Q: What does rVV10 give for alpha-Sb$_2$Te$_3$ (applied [1-100]–[11-20] shear of +1.2%) (remark: without LO-TO splitting)?
A: The highest zone-center phonon frequency is 155 cm⁻¹.
In the lab, unstrained Sb2Te3 (rhombohedral, R-3m) shows a highest zone-centre phonon of 165 cm⁻¹ (Raman spectroscopy).